CdAuHf4C2 [P-6m2, #187] was studied in MACE-MPA-0 (machine-learned potential), where its bulk modulus B equals 121 GPa.
Within rev-vdW-DF2, WTa3Se8 [R-3m, #166] is found to have a mean density of states in a window of roughly ±0.4 eV centred on EF of 0.507 states/eV per atom.
Within HSE12s, RhYP [I41md, #109] is found to have a mean density of states in a window of roughly ±0.2 eV centred on EF of 0.351 states/eV per atom.
rocksalt YSe (+1.6% strain along [001], no Poisson relaxation) was studied in r²SCAN, where its mean density of states in a window of roughly ±0.2 eV centred on EF equals 0.500 states/eV per atom, its Fermi-surface average of vF equals 8.351 10⁵ m/s, its strain energy equals 3.574 meV per atom and its uniaxial stress σ (positive in tension) equals 2.925 GPa.
calcite-type MnCO3 (uniaxially strained by +2% along [0001]) was studied in r²SCAN, where its mean ε_trans equals -0.476 %.
Cs5AgAs2 [R-3m] was studied in WC, where its V/N equals 38.4 Å^3/atom.
Within r²SCAN, NbLaB4 [P6/mmm, #191] is found to have an elastic tensor component C33 of 390.5 GPa, an elastic tensor component C44 of 196.4 GPa, a ν (Hill average) of 0.123, a longitudinal wave velocity of the polycrystalline aggregate of 8.278 km s⁻¹, a transverse wave speed cT in a polycrystalline solid of 5.426 km s⁻¹ and a ΘD (elastic) of 790.8 K.
Within r²SCAN, Li5PTe [P4/mmm, #123] is found to have a V/N of 17.1 Å^3/atom.
Within r²SCAN+D3(BJ), SbP5 [Cm, #8] ((001) in-plane biaxial strain of -3%) is found to have a mean density of states in a window of roughly ±0.2 eV centred on EF of 0.120 states/eV per atom, a strain energy of 15.49 meV per atom and a mean in-plane normal stress in the tension-positive convention of -4.134 GPa.
Within r²SCAN, Cr2Ba3O8 [R-3m, #166] ((10-10) in-plane biaxial strain of +0.75%) is found to have a V/N of 15.8 Å^3/atom. In experiments on unstrained Cr2Ba3O8 (R-3m), the volume is 15.68 Å³/atom (296 K, diffraction).
ordered MoSe0.25Te1.75 [P3m1, #156] was studied in rSCAN (remark: doubtful: it includes the strain energy of another functional's geometry), where its E_form equals -0.35 eV per atom.
Within TASK, β-Cr2N is found to have a mean density of states in a window of roughly ±0.2 eV centred on EF of 0.971 states/eV per atom.